DFT results

Crystal	Symmetry	System	Functional	Remark	Result	experiment
cubic perovskite KMgF3	Pm-3m	-	DFT (PBE)	-	volume 13.2 Å³ per atom	volume = 12.70 Å³/atom (diffraction)
Bi3SbSe6	-	freestanding sheet, uniaxially strained in-plane by +2%, normal to a shortest lattice vector	DFT-LDA	-	ionization potential 5.95 eV	-
ZrHfO4	Cmmm	-	PET-OMAD-S (machine-learned potential)	-	volume 12.5 Å³ per atom	-
LiAlBr4	-	freestanding sheet, in the LiAlCl4 lattice	HSE06 hybrid DFT	-	theoretical smallest direct gap 4.327 eV	-
2H-SiC	-	-	DFT (PBEsol)	-	volume 10.4 Å³ per atom	volume = 10.34 Å³/atom (diffraction)
HfTi3CN	Amm2	-1% uniaxial strain along [100]	PET-OMAD-S (machine-learned potential)	-	volume 13.1 Å³ per atom	-
AlN	-	-	DFT-LDA	-	theoretical smallest direct gap 4.066 eV	band gap = 6.23 eV (wurtzite, direct)
MnSe	Pmc2_1	-3% strain along [100], no Poisson relaxation	PET-OMat-S+D3(BJ) (machine-learned potential)	doubtful	energy relative to the unstrained cell 4.592 meV/atom; uniaxial stress, positive in tension -1.985 GPa	-
Sc2GaAlN4	P3m1	-	DFT (PBEsol)	-	lattice constant a 3.318 Å; lattice constant c 10.48 Å; density 4.034 g/cm³; mean distance to the nearest neighbour 1.975 Å; shortest distance from Ga to its first shell of neighbours 1.970 Å; longest distance from Ga to its first shell of neighbours 1.998 Å	-
LiGe	Immm	-	PW91	-	theoretical band gap 0.00 eV	-
K2Te	Fm-3m	under biaxial strain of +1% in the (110) plane	DFT-LDA	-	energy relative to the unstrained cell 0.718 meV/atom; mean in-plane stress, positive in tension 0.274 GPa	-
Cd3SSeTe	P3m1	-	DFT (PBEsol)	-	energy of formation -0.49 eV per atom	-
Fe9PtSn2	Cmmm	-	MACE-MPA-0 (machine-learned potential)	-	volume 13.7 Å³ per atom	-
Sn3GeS4Se4	P-3m1	-	HSE06@PBE	-	theoretical band gap 0.77 eV	-
ZnMnSeTe	R-3m	in the CdMnSeTe lattice	DFT-LDA	-	net moment 0.86 μB per atom	-
L10 NiFe	-	-	EAM (force field)	-	elastic constant C44 101.8 GPa; Poisson's ratio (Hill average) 0.331; longitudinal speed of sound in a polycrystal 4.993 km/s; transverse speed of sound in a polycrystal 2.510 km/s; elastic Debye temperature 373.1 K	NiFe (alloy, Fm-3m): Debye temperature = 419 K (from elastic constants, from low-temperature single-crystal elastic constants)
SbGa2N3	P3m1	-	WC	doubtful: it includes the strain energy of another functional's geometry	energy of formation -0.22 eV per atom	-
Co4HfZrSi4	C2/m	-	MACE-MPA-0 (machine-learned potential)	-	lowest optical phonon at the zone centre (negative if imaginary) 70.59 cm⁻¹	-
WS2	P6_3/mmc	under biaxial strain of +1.2% in the (0001) plane	PBE+D3(BJ)	without LO-TO splitting	top optical phonon 433 cm⁻¹	WS2 (P63/mmc): highest zone-centre phonon = 438 cm⁻¹ (at 300 K, by infrared reflectance, on a pressed pellet)
HfPtS4	P2/m	-2.4% biaxial strain in the (100) plane	HSE06@PBE	-	theoretical band gap 1.20 eV	-
PbSiO4	Cmmm	-	DFT (PBE)	doubtful: the gap is so narrow that the bands may be crossed or inverted	theoretical band gap 0.13 eV	-
NaBaIn2GaP4	P-42m	-3% [001] uniaxial strain	DFT (PBE)	doubtful	density of states within about 0.2 eV of the Fermi level 0.050 states/eV per atom	-
W2SO9	Cmmm	-	DFT (PBE)	-	volume 13.4 Å³ per atom	-
TiGe2O6	C222	-	rigid-ion Morse (force field)	without LO-TO splitting	top optical phonon 1039 cm⁻¹	-
MnFeNi6	Fm-3m	-	r2SCAN meta-GGA	-	density of states within about 0.2 eV of the Fermi level 0.451 states/eV per atom; spin polarisation near the Fermi level -37.84 %; largest spin moment on one atom 3.466 μB	-
Bi2PbHfO6	R-3	at 3 GPa	DFT (PBEsol)	doubtful	hole mass (harmonic mean over directions) 1.527 m_e	-
SiSe2	P-3m1	-	HSE06 hybrid DFT	-	theoretical band gap 1.00 eV	SiSe2 (phase not stated): band gap = 2.4 eV
ZrHf5C6	C2/m	in the ZrTa5C6 lattice	DFT (PBE)	-	density of states within about 0.4 eV of the Fermi level 0.141 states/eV per atom	-
Sn7Si5	P3m1	(0001) biaxial strain, ε∥ = -3%, ε⊥ = 0	GFN1-xTB (tight binding)	-	energy relative to the unstrained cell 19.64 meV/atom; mean in-plane stress, positive in tension -3.834 GPa	-
ZnCuIn4O8	F-43m	-	BLYP	-	net moment 0.07 μB per atom	-
Zr3Si3N8	P-6	-	DFT (PBEsol)	-	density 4.128 g/cm³; mean distance to the nearest neighbour 1.832 Å; lattice constant a 8.331 Å; lattice constant c 3.146 Å; mean distance from the Zr site to its 4 nearest neighbours 2.035 Å	-
SnSi3C4	P3m1	-	GFN1-xTB (tight binding)	-	volume 11.7 Å³ per atom	-